Computed values

Compound & Space group & System & Method & Remark & Result & measured \\
\hline
RbKAuBr$_{4}$ & Pmmm, #47 & - & PET-OMAD-S (machine-learned potential) & - & bulk modulus 12 GPa & - \\
AgTeF6 & P-31c & - & PBEsol+D3(BJ) & - & density of states within about 0.4 eV of the Fermi level 0.191 states/eV per atom & - \\
Sr2Ag3Zn & Fmmm & Hf substituting for Sr (next to 8 Ag and 4 Zn), 1 in 12 & DFT-r2SCAN & - & substitution energy 2.01 eV & - \\
(1 0 0) Ag$_{8}$Al surface & I4/mmm, #139 & d$_{slab}$ = 8.5 Å & r2SCAN+D4 & - & density of states within about 0.2 eV of the Fermi level 0.305 states/eV per atom & - \\
Ni$_{3}$Zn$_{4}$ & P6$_{3}$/m, #176 & Au dopant on a Zn site (AuZn) (next to 9 Ni and 3 Zn), substitution level 1/16 & DFT-r2SCAN & - & substitution energy 0.60 eV & - \\
(1 0 1) RhSn$_{4}$ surface & P4/nbm, #125 & d$_{slab}$ = 8.5 Å & MS0 & - & work function 4.38 eV & - \\
MgZn3SeTe3 & Cm & (010) surface, 8.5 Å film & DFT-r2SCAN & - & surface energy 0.27 J/m² & - \\
(10$\bar{1}$1) Ti$_{7}$Co$_{6}$ surface & R$\bar{3}$m, #166 & d$_{slab}$ = 12.5 Å & DFT-r2SCAN & - & density of states within about 0.2 eV of the Fermi level 1.165 states/eV per atom & - \\
CoAuCu4Sn6 & C2/m & (100) surface, 6.2 Å film & DFT-r2SCAN & - & mean distance to the nearest neighbour 2.592 Å; distance between the film's outermost nuclei 5.079 Å; shortest distance between two atoms 2.539 Å & - \\
(1 1 0) SnSeTe surface & C2/m, #12 & d$_{slab}$ = 3.8 Å & TM & - & electron affinity 4.53 eV & - \\
Sc$_{3}$ZnS & Cmcm, #63 & - & PET-MAD-S 1.6 (machine-learned potential) & - & bulk modulus 70 GPa & - \\
Bi$_{2}$Te$_{3}$ & Pnma, #62 & - & HSE06+D3 & - & volume 34.8 Å³ per atom & Bi2Te3 (R-3m): volume = 33.87 Å³/atom (diffraction) \\
(10$\bar{1}$0) La$_{3}$Bi$_{2}$Se surface & P$\bar{3}$m1, #164 & d$_{slab}$ = 7.8 Å & PET-OMat-S (machine-learned potential) & - & surface energy 0.95 J/m² & - \\
(10$\bar{1}$0) Cu$_{7}$Zn$_{2}$ surface & P$\bar{6}$2m, #189 & d$_{slab}$ = 6.0 Å & GAM & - & work function 4.32 eV & - \\
MnTe2S6 & C2/m & neutral Te vacancy, 27-atom cell & rVV10 & - & net spin moment of the cell 7.003 μB; largest spin moment on one atom 2.703 μB & - \\
MgLa2FeSe5S & P1 & - & DFT-PBEsol & - & volume 22.2 Å³ per atom & - \\
(0 0 1) MgRuO$_{4}$ surface & P2/c, #13 & d$_{slab}$ = 10.1 Å & DFT-PBEsol & - & density of states within about 0.2 eV of the Fermi level 0.682 states/eV per atom & - \\
(11$\bar{2}$0) SrZn$_{2}$ surface & P6/mmm, #191 & d$_{slab}$ = 11.1 Å & DFT-HSE06 & - & computed band gap 0.00 eV & - \\
VO2 & Cmcm & (010) surface, 10.4 Å film & DFT-r2SCAN & - & net moment 0.33 μB per atom & - \\
ScInSnF$_{6}$ & P3, #143 & 2D sheet, layer number N = 1 & DFT (LDA) & doubtful & electron affinity 4.04 eV & - \\
SrLaTi$_{2}$O$_{6}$ & I$\bar{4}$2m, #121 & neutral La on the Sr site (LaSr), 40-atom supercell, referenced to the pure elements & DFT-r2SCAN & - & defect formation energy -0.12 eV & - \\
Sn4PbSe5S & C2/m & - & DFT-PBEsol & - & computed band gap 0.00 eV & - \\
(1 0 0) KHSe$_{3}$ surface & P$\bar{1}$, #2 & d$_{slab}$ = 18.9 Å & PBEsol+D3(BJ) & - & ionization potential 4.70 eV & - \\
Ta$_{2}$Cr$_{2}$O$_{11}$ & R$\bar{3}$m, #166 & 2D sheet, layer number N = 1 & r2SCAN+D3(BJ) & - & cleavage energy 0.38 J/m² & - \\
(1 1 0) Ta$_{2}$MnFe surface & Fm$\bar{3}$m, #225 & d$_{slab}$ = 4.3 Å & DFT-r2SCAN & - & density of states within about 0.2 eV of the Fermi level 0.786 states/eV per atom; spin polarisation near the Fermi level -34.73 %; largest spin moment on one atom 2.844 μB & - \\
(1 1 0) ZnInSn surface & F$\bar{4}$3m, #216 & d$_{slab}$ = 18.6 Å & r2SCAN+rVV10 & - & surface energy 0.62 J/m² & - \\
(11$\bar{2}$0) FeCoPt surface & P$\bar{6}$m2, #187 & d$_{slab}$ = 10.2 Å & SCAN+rVV10 & doubtful: it includes the strain energy of another functional's geometry & surface energy 2.31 J/m² & - \\
L12 AuCu$_{3}$ & - & Si dopant on a Cu site (SiCu), substitution level 1/24 & DFT-HSE06 & - & substitution energy 0.23 eV & - \\
NbSe$_{2}$IBr & P$\bar{1}$, #2 & 2D sheet, 2 ML & r2SCAN+D3(BJ) & - & ionization potential 5.39 eV & - \\
(1 1 0) CdPo surface & F$\bar{4}$3m, #216 & d$_{slab}$ = 7.1 Å & DFT-PBEsol & - & surface energy 0.23 J/m² & - \\
YTaN$_{2}$ & R$\bar{3}$m, #166 & O dopant on a N site (ON), substitution level 1/14 & DFT-r2SCAN & - & lattice constant a 3.240 Å; lattice constant c 16.08 Å; mean distance from the doped site to its 6 nearest neighbours 2.395 Å; change in volume per atom 0.226 % & - \\
In$_{4}$Bi$_{3}$ & R$\bar{3}$, #148 & neutral C at an interstitial site (C$_{i}$), 28 atoms per supercell & DFT (LDA) & - & density of states within about 0.4 eV of the Fermi level 0.468 states/eV per atom & - \\